Calculated properties

Fe₄Hf₃In in #166 / rVV10 / cell volume per atom: 15.5 A^3/atom
NbRu2Al3 in P4/mmm / DFT-LDA / cell volume per atom: 14.0 A^3/atom
BaPPd in #194 / TM / cell volume per atom: 23.8 A^3/atom
beta-MoSi₂ in #180, biaxially strained by -0.8% in the (101̄0) plane / PET-OMat-S+D3(BJ) (machine-learned potential) / cell volume per atom: 12.9 A^3/atom; vs expt.: unstrained MoSi2 (I4/mmm): volume = 13.42 Å³/atom (diffraction)
BeSe in #194, 6 GPa / PET-OMat-S+D3(BJ) (machine-learned potential) / cell volume per atom: 13.5 A^3/atom
GaN₂NiTi₄ in #187 / PET-OMat-S (machine-learned potential) / cell volume per atom: 12.5 A^3/atom
AlBi₂MnO₆ in #123 / GGA-PBEsol / cell volume per atom: 10.9 A^3/atom
WCl6 in R-3, at 1.5 GPa / HSE06+D3 / cell volume per atom: 24.6 A^3/atom; vs expt.: WCl6 (R-3) at ambient pressure: volume = 25.50 Å³/atom (diffraction)
F₆Na₃Sc in #225 / PET-MAD-S 1.6 (machine-learned potential) / cell volume per atom: 14.2 A^3/atom; vs expt.: F6Na3Sc (P21/c): volume = 13.20 Å³/atom (diffraction)
Mn₃Pd₅ in #10 / GGA-PBEsol / cell volume per atom: 14.1 A^3/atom
Cu₂LaLiNi₂ in #164, biaxially strained by -1% in the (101̄0) plane / r²SCAN / cell volume per atom: 15.6 A^3/atom
CHfRu₃ in #221, biaxially strained by +0.8% in the (110) plane / OFR2 / cell volume per atom: 13.4 A^3/atom
beta-CrO₄P in #63, ↑↓↑↓ spin stacking of (010) planes / GGA-PBEsol / cell volume per atom: 10.2 A^3/atom; vs expt.: CrO4P (Imma): volume = 11.74 Å³/atom (diffraction)
NbS in #187, biaxially strained by +2.25% in the (0001) plane / SG4 / cell volume per atom: 15.5 A^3/atom; vs expt.: unstrained NbS (P-6m2): volume = 15.55 Å³/atom (diffraction)
Co₄Fe₅Pd in #123 / MACE-MPA-0 (machine-learned potential) / cell volume per atom: 12.2 A^3/atom
RbMoO3Cl in P21/m / GGA-PBEsol (remark: doubtful: it relaxed to a cell whose proportions differ from the given one's by over 8%) / cell volume per atom: 22.6 A^3/atom
Al₂CdO₄ in #11, biaxially strained by -2% in the (001) plane / PET-MAD-S 1.6 (machine-learned potential) / cell volume per atom: 10.0 A^3/atom
Au5Zn3 in P4/mmm, at 10 GPa / GGA-PBEsol / cell volume per atom: 15.0 A^3/atom
MoTe₈TiW₂ in #156 / r2SCAN+rVV10 / cell volume per atom: 26.3 A^3/atom
GaMn₆Pb₅Zr in #187 / DFT-LDA (remark: not the ground state) / cell volume per atom: 16.8 A^3/atom
Hf₃N₆WZr₂ in #156 / GGA-PBEsol / cell volume per atom: 11.3 A^3/atom
BaCuMnS₃ in #11 / SevenNet-0 (machine-learned potential) / cell volume per atom: 21.5 A^3/atom
CaCu₂O₃ in #59, biaxially strained by +1% in the (001) plane / r²SCAN / cell volume per atom: 12.3 A^3/atom
Co₃Fe₂Ga in #164 / MACE-MPA-0 (machine-learned potential) / cell volume per atom: 11.8 A^3/atom
Al₆MnSi₂ in #189 / r²SCAN / cell volume per atom: 15.1 A^3/atom
Ag₃CrPt₄ in #139 / MACE-MPA-0 (machine-learned potential) / cell volume per atom: 16.1 A^3/atom
CoCu₂S₃ in #59 / r²SCAN / cell volume per atom: 17.9 A^3/atom
ordered Hf₂.₅Zr₀.₅Se₄ in #1, -1% [001] uniaxial strain / r²SCAN / cell volume per atom: 21.9 A^3/atom
C₂H₆Hg in #14 / vdW-DF3-opt2 / cell volume per atom: 10.7 A^3/atom
OsS₄W₃ in #2 / r²SCAN / cell volume per atom: 16.1 A^3/atom
ordered Ge₀.₈₇₅Si₀.₁₂₅ in #115, -1% [100] uniaxial strain / GFN1-xTB (tight binding) / cell volume per atom: 23.9 A^3/atom
Ba₂IKO₆ in #148, +0.8% [112̄0] uniaxial strain / SevenNet-l3i5 (machine-learned potential) / cell volume per atom: 17.1 A^3/atom